Compound  Space group  Case  Method  Remark  Result  lab value
Rb2Ag2SeTe  P-6m2  -  LDA  -  bulk modulus 34 GPa  -
orthorhombic RuAl₇  Fmmm  -  LDA  doubtful: the average over energy may be far from the value at the Fermi level itself, and can even change the other way  density of states within about 0.2 eV of the Fermi level 0.372 states/eV per atom  -
Sc2Se3  Immm  +0.5% uniaxial strain along [010]  PET-OMat-S (machine-learned potential)  -  energy relative to the unstrained cell 0.246 meV/atom; uniaxial stress, positive in tension 0.631 GPa  -
HfZrTa2Si2  I4mm  -  PBEsol  -  lowest optical phonon at the zone centre (negative if imaginary) 109.2 cm⁻¹  -
ZnHfN2  P3m1  +1.5% uniaxial strain along [0001]  GW (G₀W₀@r²SCAN)  -  theoretical band gap 3.21 eV  -
cubic Sc₄C₃  I4̄3d  -  B3LYP  -  volume 13.7 Å³/atom  -
Cd4HgS4Te  Imm2  +2% biaxial strain in the (001) plane  r²SCAN  without LO-TO splitting  highest zone-center phonon 267 cm-1  -
monoclinic PbZn₃TeSe₃  Pm  -  r²SCAN  -  volume 27.0 Å³/atom  -
monoclinic Mg₂Ge₄Te₂SSe₃  Cm  -  r²SCAN  -  formation energy -0.48 eV/atom  -
hexagonal TaPtSi  P6₃mc  -  optB88-vdW  -  theoretical band gap 0.00 eV  -
LT-ZrMo₂O₈  -  +1.6% biaxial strain in the (001) plane  r²SCAN  -  lattice constant a 6.003 Å; lattice constant b 7.458 Å; lattice constant c 9.103 Å; density 3.350 g/cm³; mean distance to the nearest neighbour 1.783 Å; shortest distance from O to its first shell of neighbours 1.689 Å  ZrMo2O8 (Pmn21): a = 5.88, b = 7.316, c = 9.139 Å (295 K, time-of-flight neutron powder diffraction, on the paper's own axes); unstrained ZrMo2O8 (monoclinic, C2/c): density = 4.771 g/cm³ (powder, X-ray density, X-ray diffraction)
orthorhombic BaSrAg₄  Immm  -  r²SCAN  -  formation energy -0.28 eV/atom  -
tetragonal VRu₂Zn  P4/mmm  -  PBEsol+SOC  -  density of states within about 0.2 eV of the Fermi level 0.701 states/eV per atom  -
TaNbAsP  Pc  +1% biaxial strain in the (010) plane  PBEsol  -  energy relative to the unstrained cell 4.473 meV/atom; mean in-plane stress, positive in tension 4.298 GPa  -
monoclinic AgInTe₂O₈  C2/m  -  r²SCAN  -  electron effective mass 0.40 m_e  -
CsNa2P  Pmmn  -  PBEsol  -  electron effective mass 0.12 m_e  -